{"formula": "cadmium gallium sulfide", "sg": "P-42m", "xc": "DFT (PBEsol)", "calculated direct gap Eg,dir [eV]": 1.780, "experiment": "CdGa2S4 (thiogallate, I-4): smallest direct gap 3.25 eV (300 K, forbidden transition, optical)"}
{"formula": "KZn2BO3Cl2", "sg": "R32", "case": "+0.75% biaxial strain in the (0001) plane", "xc": "SevenNet-l3i5 (machine-learned potential)", "average volume per atom [Å3/atom]": 22}
{"formula": "zirconium(IV) sulfide", "sg": "R-3m", "xc": "DFT-LDA", "remark": "without LO-TO splitting", "top zone-centre optical mode [cm⁻¹]": 354, "experiment": "ZrS2 (1T trigonal, P-3m1): highest zone-centre phonon 334 cm⁻¹ (300 K, micro-Raman spectroscopy)"}
{"formula": "Ti3S2O4", "sg": "C2/m", "xc": "vdW-DF2", "average volume per atom [Å3/atom]": 16}
{"formula": "In5GaAs6", "sg": "P31m", "xc": "DFT (PBEsol)", "remark": "without LO-TO splitting", "top zone-centre optical mode [cm⁻¹]": 240}
{"formula": "MgZr2Ir3", "sg": "P4/mmm", "xc": "BEEF-vdW", "formation energy from the elements [eV/atom]": -0.8}
{"formula": "La3Rh2In3", "sg": "P-62m", "case": "on the lattice of Sc3Rh2In3", "xc": "DFT (r2SCAN)", "D(E) averaged from about 0.2 eV below to about 0.2 eV above EF [states/eV per atom]": 0.690}
{"formula": "TiAuSi2", "sg": "P4/mmm", "xc": "DFT (PBEsol)", "lowest zone-center optical phonon frequency (negative if imaginary) [cm⁻¹]": 93.64}
{"formula": "Pb4CdSnTe6", "sg": "P-3m1", "xc": "DFT (PBEsol)", "bulk modulus [GPa]": 47}
{"formula": "Sc3Zn2Cd", "sg": "P4/mmm", "case": "on the lattice of Sc3Zn2In", "xc": "DFT (PBEsol)", "calculated band gap Eg [eV]": 0.0}
{"formula": "InAl4As4Sb", "sg": "I-4m2", "xc": "DFT (r2SCAN)", "reciprocal of the direction-averaged inverse hole effective mass [mₑ]": 0.223}
{"formula": "RbKMgCl4", "sg": "I4mm", "xc": "OFR2", "electron band mass [mₑ]": 0.41}
{"formula": "GaInF4", "sg": "C2/c", "xc": "DFT (r2SCAN)", "average nearest-neighbor distance at the 6-coordinate Ga site [angstrom]": 1.902}
{"formula": "WHfVO6", "sg": "P312", "xc": "hybrid DFT (HSE06)", "remark": "not the ground state", "largest atomic spin magnetic moment [Bohr magnetons]": 2.308}
{"formula": "BiInSb2Se6", "sg": "R3m", "xc": "rVV10", "average volume per atom [Å3/atom]": 28}
{"formula": "TiN", "sg": "P63/mmc", "xc": "TPSS", "D(E) averaged from about 0.2 eV below to about 0.2 eV above EF [states/eV per atom]": 0.506, "mean Fermi velocity ⟨vF⟩ [10⁵ m/s]": 4.723, "total energy with respect to the NaCl-type structure [meV atom⁻¹]": 172.6}
{"formula": "ZrNbAs", "sg": "I4/mmm", "case": "+0.8% biaxial strain in the (001) plane", "xc": "DFT (r2SCAN)", "D(E) averaged from about 0.2 eV below to about 0.2 eV above EF [states/eV per atom]": 0.504, "ΔE vs. the undeformed cell [meV atom⁻¹]": 2.199, "average in-plane stress (tensile positive) [GPa]": 2.407}
{"formula": "ZrMoGe2Si2", "sg": "C2/m", "xc": "AM05", "D(E) averaged from about 0.2 eV below to about 0.2 eV above EF [states/eV per atom]": 0.315}
{"formula": "Cs2BaCd2Se4", "sg": "C2/m", "case": "+3.6% uniaxial strain along [100], other dimensions held", "xc": "DFT (PBEsol)", "ΔE vs. the undeformed cell [meV atom⁻¹]": 5.667, "uniaxial stress σ (positive in tension) [GPa]": 1.410}
{"formula": "Ag2Al2Se3S", "sg": "C2", "xc": "MS2", "remark": "doubtful: this method may have relaxed the cell to another structure than the given one", "calculated band gap Eg [eV]": 1.9}
{"formula": "Li2BeSnSe4", "sg": "I-4", "xc": "DFT-LDA", "reciprocal of the direction-averaged inverse hole effective mass [mₑ]": 0.465}
{"formula": "KAg3ZrSe4", "sg": "P-43m", "xc": "DFT (PBEsol)", "electron band mass [mₑ]": 0.26}
{"formula": "Mg6ZrO8", "sg": "Fm-3m", "xc": "DFT (r2SCAN)", "low-frequency dielectric constant": 12}
{"formula": "SnSeS4", "sg": "P2/m", "case": "at 8 GPa", "xc": "DFT-LDA", "average volume per atom [Å3/atom]": 18}
{"formula": "Zr3Nb3N4", "sg": "R32", "xc": "PET-OMAD-S (machine-learned potential)", "formation energy from the elements [eV/atom]": -1.4}
{"formula": "RbLiS", "sg": "P-6m2", "xc": "PET-OMat-S+D3(BJ) (machine-learned potential)", "formation energy from the elements [eV/atom]": -1.3}
{"formula": "PbWF6", "sg": "R-3", "xc": "DFT (PBEsol)", "D(E) averaged from about 0.2 eV below to about 0.2 eV above EF [states/eV per atom]": 1.796, "G_VRH [GPa]": 4.58, "E_Hill [GPa]": 11.06, "C11 [GPa]": 8.25, "C12 [GPa]": 1.58, "C13 [GPa]": 8.42}
{"formula": "Y2Co4SiGeAs2", "sg": "Amm2", "xc": "OFR2", "net magnetic moment μ [μB per atom]": 0.3}
{"formula": "LiMgVO4", "sg": "Cmcm", "xc": "PET-OMAD-S (machine-learned potential)", "average volume per atom [Å3/atom]": 11, "experiment": "volume 10.80 Å³/atom (293 K, diffraction)"}
{"formula": "In4As3Sb", "sg": "R3m", "xc": "PET-OMAD-S (machine-learned potential)", "lowest zone-center optical phonon frequency (negative if imaginary) [cm⁻¹]": 29.11}
{"formula": "Ti2Cd", "sg": "I4/mmm", "case": "on the lattice of Ti2Ir", "xc": "BEEF-vdW", "remark": "without LO-TO splitting", "top zone-centre optical mode [cm⁻¹]": 336}
{"formula": "Li6Br2I3Cl", "sg": "P1", "xc": "r²SCAN+D3(BJ)", "remark": "doubtful: it includes the strain energy of another functional's geometry", "formation energy from the elements [eV/atom]": -1.8}